Calculated properties

SnCdO2 (space group No. 8); rev-vdW-DF2; volume: 16.2 Å³ per atom
B2 MgAg, +0.75% equibiaxial strain in (111); SevenNet-0 (machine-learned potential); energy relative to the unstrained cell: 0.653 meV/atom; mean in-plane stress, positive in tension: 0.741 GPa
BeBrCl (space group No. 55), -3% uniaxial deformation along [001], cell otherwise fixed; GW (G₀W₀@PBE); calculated band gap: 8.11 eV
Ga4PNSb2 (space group I-4); DFT-LDA; volume: 20.3 Å³ per atom
W3SnSe6Te2 (space group P-6m2); GGA-PBEsol; density of states within about 0.4 eV of the Fermi level: 0.249 states/eV per atom
PdCo2RuGe2 (space group P-6m2); GGA-PBEsol; density of states within about 0.2 eV of the Fermi level: 1.280 states/eV per atom; spin polarisation near the Fermi level: -47.78 %; largest spin moment on one atom: 1.026 μB
InBP2 (space group P-4m2); GGA-PBE (remark: doubtful: the gap is so narrow that the bands may be crossed or inverted); calculated band gap: 0.14 eV
KNaVF6 (space group No. 216), +1% equibiaxial strain in (001); MACE-MPA-0 (machine-learned potential); energy relative to the unstrained cell: 0.596 meV/atom; mean in-plane stress, positive in tension: 0.549 GPa
PtSn4 (space group No. 68); vdW-DF-C09; density of states within about 0.2 eV of the Fermi level: 0.363 states/eV per atom
ordered Hg0.75Cd0.25S0.5Te0.5 (space group No. 123); GGA-PBE; lattice constant a: 4.172 Å; lattice constant c: 11.79 Å; density: 8.364 g/cm³; mean distance to the nearest neighbour: 2.866 Å; shortest distance from S to its first shell of neighbours: 2.756 Å; longest distance from S to its first shell of neighbours: 3.140 Å
AuCuPd (space group No. 10), under +3.6% shear between [100] and [010]; EAM (force field) (remark: doubtful: it relaxed to a cell whose proportions differ from the given one's by over 8%); energy relative to the unstrained cell: 2.645 meV/atom; shear stress: 1.588 GPa
PtCoOSe (space group R3m), +1.5% uniaxial strain along [1-100]; PW91; volume: 14.4 Å³ per atom
Fe5Co2MnNi2 (space group No. 123); MACE-MPA-0 (machine-learned potential); formation energy: 0.03 eV per atom
HfZr2TiO8 (space group I-4), +1% biaxial strain in the (001) plane; r²SCAN; lattice constant a: 5.075 Å; lattice constant c: 10.38 Å; density: 6.668 g/cm³; mean distance to the nearest neighbour: 1.982 Å; shortest distance from O to its first shell of neighbours: 1.861 Å; longest distance from O to its first shell of neighbours: 2.215 Å
RbBe2BO3F2 (space group No. 155); PET-MAD-S 1.6 (machine-learned potential); volume: 12.5 Å³ per atom; vs measured: volume 12.53 Å³/atom (293 K, diffraction)
La2IrCuSb4 (space group No. 115); GGA-PBE; density of states within about 0.2 eV of the Fermi level: 0.633 states/eV per atom